Simulation summary

Zr3SiC (space group Pm-3m) / PBEsol / K0: 151 GPa
Sc5AgS8 (space group F-43m) / PBEsol (remark: without LO-TO splitting) / top zone-centre optical mode: 377 cm-1
TiTa₃ (space group C2/m, No. 12) / HSE06 / N(E) within ~0.4 eV of EF: 1.238 states/eV per atom / highest Γ-point phonon frequency of the simulation cell: 230.2 cm-1
ferroelectric LiNbO₃ / N12 / V/N: 10.4 Å^3/atom [expt.: volume 10.62 Å³/atom (293 K, diffraction)]
HfTiNi6 (space group Cmmm) / SevenNet-0 (machine-learned potential) / V/N: 12.4 Å^3/atom
AlSiS₃ (space group C2/m, No. 12) / HSE06+D3(BJ) / theoretical bandgap energy: 1.98 eV
Li₄CuNI₂ (space group Immm, No. 71) / r²SCAN+D3(BJ) (remark: doubtful: it includes the strain energy of another functional's geometry) / ΔHf: -0.93 eV per atom
Ag₂CdGeS₄ (space group I4̄2m, No. 121) / HSE06 / a-axis lattice constant: 5.620 angstrom / cell length c: 11.78 angstrom / ρ: 4.721 g/cm³ / mean distance to the closest neighbouring atom: 2.357 angstrom / shortest S–X distance (X in the first shell): 2.233 angstrom / distance from S to its farthest first-shell neighbor: 2.569 angstrom [expt.: Ag2CdGeS4 (orthorhombic): density 4.827 g/cm³ (calculated from X-ray cell)]
CsAsSTe (space group R3m, No. 160) / RPA@r²SCAN / ΔHf: -0.54 eV per atom
CaCu₄P₂ (space group R3̄m, No. 166) / HISS / V/N: 15.0 Å^3/atom
ScNi₄Au (space group F4̄3m, No. 216), under uniaxial strain of +3.6% in the [111] direction / PBEsol / N(E) within ~0.2 eV of EF: 1.087 states/eV per atom / E_strained − E_unstrained: 11.70 meV/atom / longitudinal stress in uniaxial tension (+) or compression (−): 8.071 GPa
Cu₃AsS₄ (space group P4̄3m, No. 215), under uniaxial strain of -1% in the [110] direction / PET-OMat-S (machine-learned potential) / V/N: 18.6 Å^3/atom [expt.: unstrained Cu3AsS4 (Pmn21): volume 18.37 Å³/atom (diffraction)]
alpha-V₂O₅ (space group Pmmn, No. 59), under uniaxial strain of +1.5% in the [010] direction / r²SCAN / a-axis lattice constant: 3.520 angstrom / unit cell dimension b: 11.69 angstrom / cell length c: 4.318 angstrom / ρ: 3.399 g/cm³ / mean distance to the closest neighbouring atom: 1.686 angstrom / shortest V–X distance (X in the first shell): 1.574 angstrom [expt.: V2O5 (Pmmn): a = 3.562 Å (12 K, X-ray powder diffraction, on the paper's own axes); unstrained V2O5 (Pmmn): density 3.357 g/cm³]
MgAlGaO₄ (space group Imma, No. 74) / HSE06 / V/N: 9.9 Å^3/atom
CsBe4P3 (space group P4/mmm), +2% uniaxial strain along [100], other dimensions held / HSE06 / theoretical minimum direct band gap: 1.433 eV
ZrNb₃C₃ (space group R3m, No. 160), under 4.5 GPa pressure / PET-OMat-S (machine-learned potential) / lowest zone-center optical phonon frequency (negative if imaginary): 87.85 cm-1